Simulation summary

HgZnAl<sub>6</sub> (space group P4/mmm, tetragonal) ((110) biaxial strain, ε = +1.2%) was studied in DFT-r2SCAN, where its length of lattice vector a equals 4.060 Å, its unit cell dimension c equals 8.205 Å, its crystallographic density D<sub>x</sub> equals 5.254 g cm⁻³, its mean nearest-neighbour (NN) spacing equals 2.819 Å, its minimum distance from Zn to its nearest neighbors equals 2.812 Å and its maximum first-shell Zn–neighbour separation r<sub>max</sub> equals 2.903 Å.
Within DFT-PBE, Ba<sub>2</sub>TiSnO<sub>6</sub> (space group Pmm2, orthorhombic) ((001) biaxial strain, ε = +1%) is found to have a length of lattice vector a of 4.142 Å, a b lattice parameter of 8.229 Å, a unit cell dimension c of 4.142 Å, a crystallographic density D<sub>x</sub> of 6.319 g cm⁻³, a mean nearest-neighbour (NN) spacing of 2.157 Å and a minimum distance from Ba to its nearest neighbors of 2.834 Å.
NbPBr (space group P-6m2, hexagonal) ((0001) biaxial strain, ε = -0.5%) was studied in PBE+D3(BJ), where its length of lattice vector a equals 3.344 Å, its unit cell dimension c equals 24.23 Å, its crystallographic density D<sub>x</sub> equals 5.771 g cm⁻³, its mean nearest-neighbour (NN) spacing equals 2.549 Å, its minimum distance from Nb to its nearest neighbors equals 2.440 Å and its maximum first-shell Nb–neighbour separation r<sub>max</sub> equals 2.684 Å.
Na<sub>3</sub>ScF<sub>6</sub> (space group P2<sub>1</sub>/c, monoclinic) ((001) biaxial strain, ε = +1%) was studied in DFT-PBEsol, where its length of lattice vector a equals 5.628 Å, its b lattice parameter equals 5.870 Å, its unit cell dimension c equals 9.718 Å, its crystallographic density D<sub>x</sub> equals 2.853 g cm⁻³, its mean nearest-neighbour (NN) spacing equals 2.100 Å and its minimum distance from Sc to its nearest neighbors equals 2.012 Å. In the lab, Na3ScF6 (P21/c) shows a = 5.595 Å (single crystal, single-crystal X-ray diffraction, on the paper's own axes). In the lab, unstrained Na3ScF6 (β, P21/c) shows a density of 2.87 g/cm³ (X-ray density, X-ray diffraction).